First-principles data

CsTlZn2P2 (P-3m1) / DFT (r2SCAN) / hole effective mass mh* harmonically averaged over directions 0.225 m0 / G_Hill 27.33 GPa / Hill-averaged Young's modulus 67.78 GPa / C11 110.9 GPa / C12 36.00 GPa
SrHOI (P63mc) / PBEsol+D3 / average electron effective mass 0.33 m0
ZnBaNaSb (#216), at the lattice parameters of NaBaHgSb / DFT-PBEsol / bulk modulus 24 GPa
CuSiO3 (#51), -1.6% (001) biaxial strain / r²SCAN+D3(BJ) (remark: not the ground state) / average volume per atom 11 Å³ per atom; vs experiment: unstrained CuSiO3 (R-3): volume 15.50 Å³/atom (diffraction)
Pd2ZrSi3 (#139) / M11-L / calculated energy band gap 0.0 eV
MgNi2AgSc4 (#166) / DFT-PBEsol / lowest optical-branch frequency at the BZ center (negative for an imaginary mode) 38.85 cm^-1
MnFe7 (Im-3m) / PET-OMat-S (machine-learned potential) / G_Hill 82.70 GPa / Hill-averaged Young's modulus 207.7 GPa / C11 222.1 GPa / C12 101.4 GPa / C44 102.2 GPa / ν (Hill average) 0.256
Al7P6Sb (#160) / mBEEF / calculated energy band gap 0.3 eV